Computed values

Calculations on Ag2HgSnS4 (I-42m) (+1% uniaxial strain along [001], other dimensions held) with r2SCAN+SOC yield a strain energy of 0.547 meV/atom and a tension-positive uniaxial stress of 0.707 GPa.
As measured, NaO3 (Imm2) has a volume of 13.33 Å³/atom (diffraction). Calculations on orthorhombic NaO3 (sodium ozonide) (Imm2, No. 44) with r2SCAN yield a cell volume per atom of 12.3 A^3/atom.
Calculations on orthorhombic HfNiSi (Pnma, No. 62) with PBEsol yield a bulk modulus B0 of 187 GPa.
Calculations on LaCu2Al (R-3m) with vdW-DF2 yield a lowest optical-branch frequency at the BZ center (negative for an imaginary mode) of 104.5 cm-1.
Calculations on rhombohedral RaSrSeTe (R3m, No. 160) with HSE06 yield a ρ_calc of 5.597 g/cm3, a mean NN distance of 3.306 Å, an a-axis lattice constant of 4.766 Å, a c of 23.54 Å and an average distance from the Ra site to its 6 nearest neighbors of 3.471 Å.
With r2SCAN, we obtain for CsRbCa2P2 (P4mm) an E_form of -0.97 eV atom⁻¹.
In experiments on unstrained SrSnO3 (perovskite, Pnma), the optical gap is 4.06 eV. With DD-RSH-CAM, we obtain for orthorhombic SrSnO3 (strontium tin oxide) (Imma, No. 74) (+2.25% shear deformation between [010] and [100]) a calculated band gap of 4.91 eV.
With WC, we obtain for orthorhombic Y2S2Se (Immm, No. 71) a cell volume per atom of 26.8 A^3/atom.